Task: estimate the PBEsol result for MgBa₄S₅ (space group R3̄m, #166).
Answer: elastic Debye temperature 247.8 K

Q: What does r²SCAN give for orthorhombic LaScO3 (space group Pnma) (+2.4% uniaxial strain along [010])?
A: The lowest optical phonon at the zone centre (negative if imaginary) is 91.67 cm⁻¹, the mean electronic relative permittivity is 4.620 and the long-wavelength refractive index (mean over directions) is 2.149.
Experiment gives LaScO3 (Pnma) a refractive index of 2.11 (film, ellipsometry at 400 nm).

Q: What does PBEsol give for monoclinic TiNi (remark: doubtful: it relaxed to a cell whose proportions differ from the given one's by over 8%)?
A: The density of states within about 0.2 eV of the Fermi level is 0.689 states/eV per atom and the mean Fermi velocity is 2.096 10⁵ m/s.

Q: What does PET-OMat-S (machine-learned potential) give for AlInPSb (space group Pmm2, #25) (in the unit cell of InGaPSb)?
A: The lowest optical phonon at the zone centre (negative if imaginary) is 34.90 cm⁻¹.